Computed values

Compound & Symmetry & System & lab value & Functional & Remark & Result \\
\hline
CdI2-type vanadium ditelluride & - & spins alternating (0001) planes & - & HSE06+D3(BJ) & - & maximum local spin moment 1.822 μB \\
Cs2NaMnClF5 & I4mm & - & - & optB88-vdW & - & maximum local spin moment 3.570 μB \\
C10H12Br2CuN4O2 & #2 & - & - & HSE06+D3(BJ) & - & maximum local spin moment 0.638 μB \\
FePt6Au & P4/mmm & - & - & r²SCAN-L & - & maximum local spin moment 3.268 μB \\
calcium cobalt fluoride (CaCoF6) & #166 & - & - & HISS & doubtful: the run may have ended in a false, metastable or unconverged electronic or spin state & maximum local spin moment 2.893 μB \\
IrF4 (iridium tetrafluoride) & #43 & -0.5% biaxial strain in the (100) plane & - & r2SCAN & - & maximum local spin moment 0.697 μB; E_strain 0.310 meV/atom; direction-averaged in-plane stress σ_ip (positive for tension) -0.279 GPa \\
Pr2O2S (praseodymium oxysulfide) & #164 & +1.5% biaxial strain in the (11-20) plane & - & HSE06 & - & maximum local spin moment 1.892 μB \\
FeBiO3 & Pm-3m & - & FeBiO3 (perovskite, R3c): ordered moment 3.7 μB (for Fe, neutron diffraction) & HSE06 & not the ground state & maximum local spin moment 4.061 μB \\
calcite-type manganese(II) carbonate & - & +1% uniaxial strain along [0001] & unstrained MnCO3 (calcite, R-3c): ordered moment 5 μB (for Mn) & r2SCAN & - & maximum local spin moment 4.565 μB; E_strain 0.213 meV/atom; applied uniaxial stress (σ > 0 for tension) 0.907 GPa \\
BaMnO8Sb2 & #12 & spins 120° spiral & - & PBEsol & - & maximum local spin moment 2.647 μB; energy relative to the solution from a ferromagnetic initial guess -11.45 meV per Mn atom \\
manganese iridium oxide (Mn2IrO4) & #10 & - & - & HSE06 & - & maximum local spin moment 4.449 μB \\
KCdCrBr6 & P312 & -0.5% biaxial strain in the (0001) plane & - & LDA & - & maximum local spin moment 2.740 μB \\
cesium scandium manganese iodide (CsScMnI6) & #149 & - & - & PBEsol & - & maximum local spin moment 4.311 μB; magnetocrystalline anisotropy energy E_MCA (positive favors an easy axis) 0.006 meV/atom; magnetocrystalline anisotropy energy density (positive for an easy axis) 0.021 MJ/m³; orbital moment m_orb of the most strongly magnetic element 0.029 μB \\
barium iridium oxide (Ba3IrO6) & #12 & - & - & PBEsol0 & - & maximum local spin moment 1.709 μB \\
Sr2YFe3O9 & P-3m1 & - & - & HSE12s & - & maximum local spin moment 4.091 μB \\
CuV2O6 (copper metavanadate) & #2 & -1.6% biaxial strain in the (001) plane & unstrained CuV2O6 (triclinic, P-1): ordered moment 0.72 μB (for Cu, 0 K, powder neutron diffraction with NMR extrapolation) & PBEsol+SOC & - & maximum local spin moment 0.563 μB; largest magnitude of the atomic orbital moment μ_L 0.045 μB \\